Q: What does PBEsol give for YSc2InN4 (R-3m) (-2.4% uniaxial strain along [0001])?
A: The static dielectric constant is 47.9.

Task: estimate the PBE result for MgZnO2 (P3m1) (+1.6% uniaxial strain along [0001], other dimensions held).
Answer: static dielectric constant 8.1

Task: estimate the PBE result for CuAu-ordered AlGaN2 ([001] axis strained uniaxially by -3%).
Answer: static dielectric constant 9.5

Q: What does PBEsol give for tin dioxide (SnO2) (P3_121, no. 152)?
A: The static dielectric constant is 8.5.
Experimentally, SnO2 (cassiterite, P42/mnm) has a static permittivity of 14 (natural mineral, dielectric-liquid separation method).

Task: estimate the PBE+D3(BJ) result for Mo2Se3Te (P3m1, no. 156) (+2.4% biaxial (0001) strain at constant perpendicular cell length) (remark: doubtful).
Answer: static dielectric constant 16.3

Q: What does PBEsol give for aluminum antimonide (AlSb) (F-43m, no. 216) (under uniaxial strain of +3% in the [001] direction, other dimensions fixed) (remark: doubtful)?
A: The static dielectric constant is 13.9.
Measurements on unstrained AlSb (F-43m) find a static permittivity of 12.04.

Q: What does PBEsol give for HZO (HfZrO4) (P-4m2, no. 115) (strained +4.5% in shear between [001] and [110])?
A: The static dielectric constant is 46.0.
As measured, Hf0.5Zr0.5O2 (alloy) has a static permittivity of 61 (10 nm film, 1 kHz, zero bias, oxygen-deficient (0.1 s ozone dose), mixed orthorhombic/tetragonal, small-signal capacitance).

Task: estimate the PBEsol result for quartz (silica) (P3_121, no. 152) (-1.2% biaxial strain parallel to (0001)).
Answer: static dielectric constant 4.7
Measurements on unstrained SiO2 (quartz, P3121) find a static permittivity of 4.2.